DFT results

Ruddlesden-Popper barium orthostannate (space group I4/mmm, #139) / HSE06 / theoretical E_gap: 4.34 eV
monoclinic silicon arsenide (space group C2/m, #12), external pressure of 3 GPa / SCAN+rVV10 / theoretical E_gap: 0.73 eV [experimental value: SiAs (C2/m) at ambient pressure: band gap 1.45 eV (powder, diffuse reflectance)]